Calculated properties

TiMoCu2 in Imm2, in the unit cell of TiMoAl2
functional: vdW-DF-cx
DOS near E_F (about ±0.2 eV): 1.257 states/eV per atom
Fermi velocity averaged over the Fermi surface: 1.721 10⁵ m/s

WRu2Ni in P4/mmm
functional: r2SCAN
mean atomic volume: 13.3 Å^3/atom

defect chalcopyrite CdGa2Se4 in I-4, in the unit cell of MnGa2Se4
functional: vdW-DF2
calculated minimum direct band gap: 0.902 eV
experiment: unstrained CdGa2Se4 (thiogallate, I-4): smallest direct gap = 2.32 eV (300 K, allowed transition, optical)

YSc2S3 in P-3m1
functional: HSE06
compression modulus: 106 GPa

hexagonal Pd2Ge in P-62m
functional: PBEsol
remark: without LO-TO splitting
highest-frequency Γ mode without LO–TO splitting: 245 cm-1

Mg3ZnSTe3 in R3m
functional: PBEsol
lowest ω_opt(Γ) (< 0 if imaginary): 54.19 cm-1

ZnAl3 in Cmmm
functional: r2SCAN
dimensionless electron–phonon coupling λ_el-ph: 0.441
conduction-electron mean free path at room temperature: 17.61 nm

TiPt6Si4 in P-6m2
functional: r2SCAN
remark: without LO-TO splitting
highest-frequency Γ mode without LO–TO splitting: 472 cm-1

zincblende MgSe
functional: SCAN
mean atomic volume: 26.1 Å^3/atom

GeO2 in Pa-3
functional: r2SCAN
calculated minimum direct band gap: 1.927 eV
experiment: GeO2 (rutile, P42/mnm): band gap = 4.68 eV (10 K, optical absorption)

TaNO in I41md, under biaxial strain of -0.75% in the (001) plane
functional: BEEF-vdW
mean atomic volume: 13.4 Å^3/atom
experiment: unstrained TaNO (P21/c): volume = 10.66 Å³/atom (diffraction)

Fr2Mn2BrCl5 in Amm2
functional: PBEsol
remark: not the ground state
E_form: -1.46 eV atom⁻¹

MgZnSi2As4 in Pc
functional: PET-MAD-S 1.6 (machine-learned potential)
Voigt–Reuss–Hill shear modulus: 36.34 GPa
isotropic Young's modulus in the Voigt–Reuss–Hill (VRH) scheme: 91.78 GPa
highest Γ-point phonon frequency of the simulation cell: 398.0 cm-1
enthalpy of mixing ΔH_mix from the Pna21 end members MgSiAs2 and ZnSiAs2: 11.92 meV atom⁻¹
Poisson's ratio ν_H in the Hill approximation: 0.263
polycrystalline P-wave velocity: 5.249 km s⁻¹

HgBe2S2Se in R3m
functional: HSE06
D_calc: 5.397 g/cm^3
mean nearest-neighbor separation: 2.207 Å
cell parameter a: 3.670 Å
c-axis lattice parameter: 28.63 Å
⟨d⟩ from the Be site to its 4 NNs: 2.197 Å

wurtzite CdSe in P63mc
functional: r2SCAN
cell parameter a: 4.340 Å
c-axis lattice parameter: 7.077 Å
D_calc: 5.505 g/cm^3
mean nearest-neighbor separation: 2.655 Å
shortest bond length from Cd to its first coordination sphere: 2.655 Å
largest Cd–ligand distance in the first coordination shell: 2.660 Å
experiment: a = 4.309, c = 7.021 Å (hexagonal), density = 5.74 g/cm³ (300 K)

Cd2ZnF6 in P-3m1
functional: PET-MAD-S 1.6 (machine-learned potential)
E_form: -2.40 eV atom⁻¹